rhombohedral Al4C3 [R-3m], +4.5% biaxial strain in the (11-20) plane, other dimensions held by PBE -> strain energy 51.98 meV atom⁻¹, mean in-plane stress σ_∥ (positive = tensile) 14.48 GPa
sodium antimony disulfide [R-3m] by MACE-MPA-0 (machine-learned potential) -> C44 25.32 GPa, Poisson's ratio (Hill) 0.258, polycrystalline P-wave velocity 4.416 km/s, polycrystalline shear wave velocity 2.523 km/s, θ_D from the mean sound velocity 291.4 K
CaCoSb [Pmc21] by PBE -> formation energy per atom -0.47 eV per atom
TiSiN2O [Cm] by MACE-MPA-0 (machine-learned potential) -> volume per atom 13.2 Å³/atom
CuPt [P-6m2] by PBEsol -> resistivity–mean free path product in the basal plane 6.802 10⁻¹⁶ Ω m², (ρλ)_c 12.66 10⁻¹⁶ Ω m²
Sr2ZrTiO6 [P4/mmm], at 15 gigapascals by PET-OMat-S (machine-learned potential) -> wavenumber of the lowest-lying optical phonon at the Brillouin zone centre (negative if imaginary) -190.0 cm-1
In3GaAs2Sb2 [Cm] by SCAN (remark: doubtful: it includes the strain energy of another functional's geometry) -> formation energy per atom -0.23 eV per atom
Bi2OSe2 [P4/nmm] by r2SCAN+rVV10 -> theoretical band-gap energy 0.96 eV
Mg2CdZn3O6 [Cm], ε_biax = +1% in the (001) plane, all other strains zero by PBEsol (remark: doubtful) -> hole conductivity effective mass (directional harmonic mean) 0.633 m0
α-quartz-type carbon dioxide by PBE -> volume per atom 7.4 Å³/atom [observed: CO2 (Pa-3): volume 14.82 Å³/atom (150 K, diffraction)]
Hg2Ge2N3Cl3 [R3] by r2SCAN -> hole conductivity effective mass (directional harmonic mean) 0.755 m0
Pb2TiTaO6 [P4/mmm] by SevenNet-l3i5 (machine-learned potential) -> volume per atom 13.2 Å³/atom
FeMnB8 [P2/m] by SevenNet-l3i5 (machine-learned potential) -> volume per atom 7.3 Å³/atom
HfZrMo2O8 [C222] by PBEsol -> formation energy per atom -2.56 eV per atom
Ba2Sn2Se3Te3 [P-6m2], at 2 GPa by PBE -> volume per atom 31.5 Å³/atom
SnGeSi4N8 [Pm], biaxially strained by +0.8% in the (001) plane by PBE -> average electron effective mass 0.40 m0
CrSe2, sheet by LDA (remark: not the ground state) -> electronic density of states near the Fermi level (within about 0.2 eV) 1.006 states/eV per atom, spin polarization P close to the Fermi level 81.57 %, maximum local spin moment 2.131 μB
MnNi2Zn [Pmmm], +1.5% shear strain between [010] and [100] by r2SCAN+rVV10 -> total magnetic moment per atom 1.18 μB per atom
MoO3-II [P21/m] by PBEsol (remark: doubtful: it includes the strain energy of another functional's geometry) -> E − E(Cmcm) -21.65 meV atom⁻¹
Mg10TlCd [C2] by PET-MAD-S 1.6 (machine-learned potential) -> wavenumber of the lowest-lying optical phonon at the Brillouin zone centre (negative if imaginary) 50.69 cm-1
In2NiSn [P3m1], at 4 gigapascals by PBE -> lattice constant a 3.300 Å, lattice parameter c 9.000 Å, crystallographic density D_x 7.962 g cm⁻³, mean nearest-neighbor separation 2.777 Å, minimum distance from In to its nearest neighbors 2.647 Å, longest In–neighbour distance in the first coordination sphere 3.340 Å
CaNi2As2 [I4/mmm], on the lattice of EuNi2As2 by PBE -> electronic density of states near the Fermi level (within about 0.2 eV) 0.536 states/eV per atom
ordered GaP0.875As0.125 [Cm] by PBE+D3 (remark: doubtful: it includes the strain energy of another functional's geometry) -> formation energy per atom -0.31 eV per atom
AgCuGa2Se4 [I-4], at 1.5 gigapascals by PBEsol -> lattice constant a 5.699 Å, lattice parameter c 11.12 Å, crystallographic density D_x 5.763 g cm⁻³, mean nearest-neighbor separation 2.417 Å, minimum distance from Ag to its nearest neighbors 2.558 Å, longest Ag–neighbour distance in the first coordination sphere 2.558 Å